DFT results

crystal	symmetry	case	theory	remark	result	experiment
anatase TiO2	I4_1/amd, tetragonal	under biaxial strain of -2% in the (100) plane	DFT (PBEsol)	without LO-TO splitting	highest zone-center phonon 662 cm-1	unstrained TiO2 (anatase, I41/amd): highest zone-centre phonon = 639 cm⁻¹ (powder, Raman)
TaSiC2	R3m	-	DFT (PBEsol)	-	density 7.949 g/cm³; mean distance to the nearest neighbour 1.956 Å; lattice constant a 3.190 Å; lattice constant c 16.57 Å; mean distance from the Ta site to its 4 nearest neighbours 2.072 Å	-
MgCdZnSe3	P3m1, trigonal	-	DFT (PBE)	-	electron effective mass 0.11 m_e	-
ordered InP0.5As0.5	R3m, rhombohedral	+3% uniaxial strain parallel to [11-20]	DFT (PBEsol)	-	volume 27.1 Å³/atom	-